Calculated properties

Cs2MgS3 (P-1) | r2SCAN+rVV10, from the elastic constants | longitudinal sound velocity vl (polycrystalline average): 2.94 km/s | transverse elastic wave velocity vt of the polycrystalline material: 1.54 km/s | Debye temperature (TD) derived from the elastic tensor: 156 K
BaLa24As23 (barium lanthanum arsenide) (No. 139) | r2SCAN+rVV10 | total magnetic moment per atom: 0.0 μB per atom
PdAl4F15 (palladium aluminum fluoride) (No. 15) | DFT-r2SCAN | volume per atom: 11 Å3/atom
Sc2CuSi (Pmc21) | DFT-r2SCAN | volumetric mass density: 4.14 g/cm^3 | energy relative to competing phases: 42 meV/atom | cohesion energy: 4.72 eV per atom | total density of states (TDOS) at EF: 0.61 per eV per atom
intermetallic Cu2Au7 (No. 162) | DFT-r2SCAN | volumetric mass density: 16.96 g/cm^3 | energy relative to competing phases: 27 meV/atom | cohesion energy: 3.53 eV per atom | total density of states (TDOS) at EF: 0.27 per eV per atom
ErOF (P21/c) | DFT-r2SCAN | modulus of rigidity (G): 63 GPa | tensile modulus: 164 GPa
Ti2Nb2N3 (titanium niobium nitride) (No. 51), (100) surface | DFT-r2SCAN | workfunction: 3.2 eV
CsNi20Sn4Te8 (cesium nickel tin telluride) (No. 123) | a learned potential, on slabs that it relaxed and DFT didn't | area-weighted surface energy of the Wulff shape (MLIP-relaxed slabs, no DFT relaxation): 0.35 J/m² | area fraction of the dominant facet family in the Wulff shape (MLIP-relaxed slabs, no DFT relaxation): 76 % | equilibrium crystal shape (ECS) flatness (slabs relaxed by ML potential, not DFT): 6.01 | elongation of the equilibrium crystal shape from slabs relaxed with a machine-learned potential rather than DFT: 1 | Wulff particle sphericity Ψ (surface slabs relaxed by a machine-learning force field, not DFT): 0.57
CsTi3O6 (cesium titanium oxide) (No. 12) | DFT-r2SCAN (remark: the magnetic order is undecided) | site magnetic moment (max.): 0.27 μ_B
Ti3Sn2B4 (titanium tin boride) (No. 164) | DFT-PBEsol | volume per atom: 12 Å3/atom
Nb3V9Au6C8 (P3) | DFT-r2SCAN | volumetric mass density: 10.30 g/cm^3 | cohesion energy: 5.97 eV per atom | total density of states (TDOS) at EF: 0.549 per eV per atom
Y11CuW12O48 (P1) | r2SCAN+U | calculated bandgap energy: 0.5 eV
Pt6ZnGa5 (P-62m) | DFT-PBEsol | volume per atom: 17 Å3/atom
Ga2SiO3 (No. 85) | DFT-r2SCAN | enthalpy of formation: -1.9 eV per atom
intermetallic Co2Ir3 (No. 166) | DFT-r2SCAN | site magnetic moment (max.): 2.08 μ_B | Js: 0.00 T | absolute DOS spin polarization at EF: 0.00 % | magnetic energy difference ΔE = E_other − EFM (lowest-energy other order): -68 meV per magnetic atom
InRe3N6 (indium rhenium nitride) (No. 182) | DFT-r2SCAN | enthalpy of formation: -0.2 eV per atom
Lu17Ga18HfO53N (No. 156) | DFT-r2SCAN | volume per atom: 12 Å3/atom
intermetallic Fe3Sn7 (No. 229) | DFT-r2SCAN | volumetric mass density: 7.87 g/cm^3 | energy relative to competing phases: 229 meV/atom | cohesion energy: 3.42 eV per atom | total density of states (TDOS) at EF: 0.62 per eV per atom
MgP2 (magnesium phosphide) (No. 92), pH: 7 | a Pourbaix diagram (r2SCAN, with tabulated energies of ions and oxides) | Pourbaix decomposition energy at pH 7 and 1.23 V: 7.59 eV per atom | atomic fraction lost to dissolution or gas evolution at pH 7 and 1.23 V (excluding O and H): 100 % | Pilling–Bedworth ratio for the O-containing solids formed at pH 7 and 1.23 V: 0.0
Mg3Be4Te7 (magnesium beryllium telluride) (No. 4), carriers: holes | HSE06 with spin-orbit coupling where it matters, averaged at 300 K, over all directions | average effective mass of holes with the HSE06 hybrid functional: 0.59 m_0
Tb2Ge2O7 (P41212) | DFT-r2SCAN (remark: 4f moments left out) | total magnetic moment per atom: 0.0 μB per atom
Nb3Pt2B7 (niobium platinum boride) (No. 164), (0001) surface | DFT-r2SCAN | surface energy per unit area: 1.1 J/m²
Mg30SnTe32 (magnesium tin telluride) (No. 215), (100) surface | r2SCAN+rVV10 | surface energy per unit area: 0.7 J/m²
SbTe3 (No. 164), (10-10) surface | r2SCAN+rVV10 | workfunction: 4.7 eV
CuC2N3 (No. 63), missing N atom (VN) | the study of a defect in DD-RSH-CAM (with r2SCAN+rVV10's lattice and size correction) | DD-RSH-CAM acceptor ionisation energy of the defect, measured from the valence band edge: 3.35 eV | DD-RSH-CAM energy separation between the deepest defect level and the nearer of the VBM and CBM: 2.10 eV | EC − ED of the anion vacancy (DD-RSH-CAM): 2.10 eV
intermetallic Ca6MgCu22 (No. 107) | DFT-r2SCAN | total magnetic moment per atom: 0.0 μB per atom
CsCl-type ScIr, (210) surface | DFT-r2SCAN | workfunction: 3.6 eV
ThB2O5 (No. 31) | DFT-HSE06 | total magnetic moment per atom: 0.0 μB per atom
Hf3TiB8O20 (No. 1) | the study of doping limits (r2SCAN, against HSE06's band edges) | p-type dopability limit above the valence band edge: 1.56 eV
intermetallic ZrRh3Au2 (No. 164) | DFT-r2SCAN | volume per atom: 16 Å3/atom
Ta4CN3 (No. 42), (100) surface | DFT-r2SCAN | surface energy per unit area: 3.2 J/m²
Zn2In4Se7S (No. 160) | G0W0@r2SCAN (with r2SCAN's spin-orbit coupling added) | calculated smallest direct gap from G0W0 with spin-orbit coupling: 1.32 eV | calculated energy difference between the lowest direct and fundamental quasiparticle gaps (G₀W₀ including spin–orbit coupling): 0.06 eV